[HSEsol] ottemannite tin sesquisulfide in Pnma: mean atomic volume = 23.3 Å³ per atom [experiment: volume = 23.34 Å³/atom (diffraction)]
[r²SCAN0] 8H hexagonal perovskite LiBa4Ta3O12: mean atomic volume = 13.7 Å³ per atom [experiment: volume = 13.91 Å³/atom (diffraction)]
[r²SCANh] BiCu3S3 in P2_12_12_1 (remark: the highest polar mode's): ωTO(Γ) = 345 cm⁻¹
[r²SCAN0] RuO2 in P42/mnm: site-resolved spin magnetic moment of Ru = 1.13 μ_B
[rVV10] CaZn2 in Imma: lattice parameter a = 4.572 angstrom, lattice parameter b = 7.346 angstrom, c = 7.605 angstrom [experiment: a = 4.591, b = 7.337, c = 7.667 Å (on the paper's own axes)]
[vdW-DF2] La3Te4 in I-43d: mean atomic volume = 36.2 Å³ per atom [experiment: volume = 31.79 Å³/atom (diffraction)]
[DFT-LDA] rock-salt SrTe in Fm-3m: lattice parameter a = 6.528 angstrom [experiment: a = 6.66 Å (cF8)]
[RPBE] NaAlGe in P4/nmm: ΔEf = -0.19 eV/atom
[rev-vdW-DF2] 2H-zinc sulphide: computed electronic band gap = 2.04 eV [experiment: band gap = 3.91 eV (2H, 2 K, gap at Gamma)]
[DFT (PBEsol)] iridium sesquisulfide in Pbcn: ΔEf = -0.47 eV/atom [experiment: formation enthalpy = -0.485 eV/atom]
[HSE06+D3] K3Ta2AsS11 in Cc: computed electronic band gap = 2.74 eV [experiment: optical gap = 2.21 eV (powder, electronic absorption spectroscopy)]
[HSE06 with spin-orbit coupling] La3CuGeSe7 in P6_3, using the r2SCAN-rVV10 relaxed structure: computed electronic band gap = 2.02 eV [experiment: band gap = 2.0 eV (hexagonal, approximate value)]
[r²SCAN+D4] rutile cobalt fluoride: mean atomic volume = 11.5 Å³ per atom [experiment: volume = 11.69 Å³/atom (diffraction)]
[vdW-DF3-opt2] L21 Pd2HfGa: mean atomic volume = 16.2 Å³ per atom
[DFT (PBE)] C15 TaV2 in Fd-3m: site-resolved spin magnetic moment of Ta = 0.00 μ_B, site-resolved spin magnetic moment of V = 0.00 μ_B
[r²SCAN+U] CaFeSi2O6 in C2/c: bulk elastic modulus = 117 GPa [experiment: bulk modulus = 120 GPa (hedenbergite, single crystal, 298 K, adiabatic)]